{"formula": "NbW3S8", "sg": "No. 25", "xc": "PBE+D3(BJ)", "remark": "doubtful", "electronic density of states near the Fermi level (within about 0.4 eV) [states/eV per atom]": 0.230}
{"formula": "RbAgCuBr4", "sg": "No. 131", "xc": "PBEsol", "electronic density of states near the Fermi level (within about 0.4 eV) [states/eV per atom]": 0.198}
{"formula": "Fe2CoPd", "sg": "No. 38", "case": "at the lattice parameters of Fe2CoNi", "xc": "LDA", "electronic density of states near the Fermi level (within about 0.4 eV) [states/eV per atom]": 1.163, "spin polarisation of the electronic states near the Fermi level [%]": -17.35, "maximum spin magnetic moment on a single atom [μ_B]": 2.537}
{"formula": "TaW2MoSe8", "sg": "No. 156", "xc": "LDA", "electronic density of states near the Fermi level (within about 0.4 eV) [states/eV per atom]": 0.201}
{"formula": "Al2B4N5As", "sg": "P3m1", "case": "at 6 GPa", "xc": "PBEsol+D3(BJ)", "electronic density of states near the Fermi level (within about 0.4 eV) [states/eV per atom]": 0.167}
{"formula": "Ta4SnSe10", "sg": "No. 160", "case": "+1.2% (0001) biaxial strain", "xc": "LDA", "electronic density of states near the Fermi level (within about 0.4 eV) [states/eV per atom]": 0.639}
{"formula": "Ti3Pt2CuAl6", "sg": "Imm2", "case": "+3% biaxial strain in the (010) plane", "xc": "TPSS", "electronic density of states near the Fermi level (within about 0.4 eV) [states/eV per atom]": 0.551, "strain-induced change in total energy [meV per atom]": 16.66, "mean in-plane normal stress in the tension-positive convention [GPa]": 5.899}
{"formula": "Fe5B2Ge", "sg": "I4/mcm", "case": "on the lattice of Fe5B2Si", "xc": "PBEsol", "electronic density of states near the Fermi level (within about 0.4 eV) [states/eV per atom]": 0.912, "spin polarisation of the electronic states near the Fermi level [%]": -41.68, "maximum spin magnetic moment on a single atom [μ_B]": 2.046}
{"formula": "In5GaBi6", "sg": "No. 115", "case": "+1.5% (100) biaxial strain", "xc": "PBEsol", "remark": "doubtful", "electronic density of states near the Fermi level (within about 0.4 eV) [states/eV per atom]": 0.271, "strain-induced change in total energy [meV per atom]": 1.974}
{"formula": "RbTeSeO6", "sg": "No. 74", "case": "at the lattice parameters of CsTeSeO6", "xc": "PBE", "electronic density of states near the Fermi level (within about 0.4 eV) [states/eV per atom]": 0.095}
{"formula": "TaMo3S6Se2", "sg": "Pm", "xc": "r2SCAN", "remark": "doubtful", "electronic density of states near the Fermi level (within about 0.4 eV) [states/eV per atom]": 0.238}
{"formula": "Si8C5Ge3", "sg": "No. 6", "case": "at 10 GPa", "xc": "LDA", "electronic density of states near the Fermi level (within about 0.4 eV) [states/eV per atom]": 0.174}
{"formula": "MnS2", "sg": "No. 227", "xc": "PBEsol", "electronic density of states near the Fermi level (within about 0.4 eV) [states/eV per atom]": 0.397, "spin polarisation of the electronic states near the Fermi level [%]": -9.57, "maximum spin magnetic moment on a single atom [μ_B]": 2.699, "experimental value": "MnS2 (pyrite, Pa-3): ordered moment 5 μB (for Mn)"}
{"formula": "Mo3ReS6Se2", "sg": "No. 156", "case": "+4.5% [1-100]/[11-20] shear strain", "xc": "GFN1-xTB (tight binding)", "electronic density of states near the Fermi level (within about 0.4 eV) [states/eV per atom]": 0.246, "strain-induced change in total energy [meV per atom]": 3.840, "shear stress component [GPa]": 1.557}
{"formula": "Ge5C", "sg": "No. 189", "case": "(0001) biaxial strain, ε_∥ = +2%, ε_⊥ = 0", "xc": "PBE", "electronic density of states near the Fermi level (within about 0.4 eV) [states/eV per atom]": 0.101, "strain-induced change in total energy [meV per atom]": 9.383, "mean in-plane normal stress in the tension-positive convention [GPa]": 3.856}
{"formula": "NiSe2", "sg": "No. 205", "xc": "r2SCAN", "electronic density of states near the Fermi level (within about 0.4 eV) [states/eV per atom]": 0.569}
{"formula": "KRe2S6", "sg": "Fd-3m", "case": "at 8 GPa", "xc": "optB88-vdW", "electronic density of states near the Fermi level (within about 0.4 eV) [states/eV per atom]": 0.804}
{"formula": "GeFe2O4", "sg": "No. 227", "case": "(111) biaxial strain, ε_∥ = +1.5%, ε_⊥ = 0", "xc": "PBEsol", "electronic density of states near the Fermi level (within about 0.4 eV) [states/eV per atom]": 0.471, "spin polarisation of the electronic states near the Fermi level [%]": -98.24, "maximum spin magnetic moment on a single atom [μ_B]": 3.418, "strain-induced change in total energy [meV per atom]": 5.759, "experimental value": "GeFe2O4 (Fd-3m): ordered moment 4.05 μB (for Fe, the largest amplitude of a modulated moment, at 1.8 K, by neutron diffraction, on a powder)"}
{"formula": "LiCuTi4S8", "sg": "No. 216", "xc": "r2SCAN", "remark": "doubtful", "electronic density of states near the Fermi level (within about 0.4 eV) [states/eV per atom]": 0.475}
{"formula": "La3TiSc2O9", "sg": "Cmmm", "case": "on the lattice of La3TiAl2O9", "xc": "r2SCAN", "electronic density of states near the Fermi level (within about 0.4 eV) [states/eV per atom]": 0.323}
{"formula": "Ta2N2PF", "sg": "No. 7", "xc": "r2SCAN+rVV10", "electronic density of states near the Fermi level (within about 0.4 eV) [states/eV per atom]": 0.272}
{"formula": "Mg6FeNiO8", "sg": "Fm-3m", "xc": "PBE", "remark": "not the ground state; doubtful", "electronic density of states near the Fermi level (within about 0.4 eV) [states/eV per atom]": 0.491, "spin polarisation of the electronic states near the Fermi level [%]": -57.41}
{"formula": "Mn3PtO", "sg": "No. 115", "case": "-0.8% uniaxial deformation along [110]", "xc": "r2SCAN", "electronic density of states near the Fermi level (within about 0.4 eV) [states/eV per atom]": 0.378, "maximum spin magnetic moment on a single atom [μ_B]": 4.093, "strain-induced change in total energy [meV per atom]": 0.485, "uniaxial normal stress (compression negative) [GPa]": -1.384}
{"formula": "Co3NiSi8", "sg": "No. 166", "case": "-3% uniaxial deformation along [1-100]", "xc": "PBE", "electronic density of states near the Fermi level (within about 0.4 eV) [states/eV per atom]": 0.273, "strain-induced change in total energy [meV per atom]": 7.405, "uniaxial normal stress (compression negative) [GPa]": -6.124}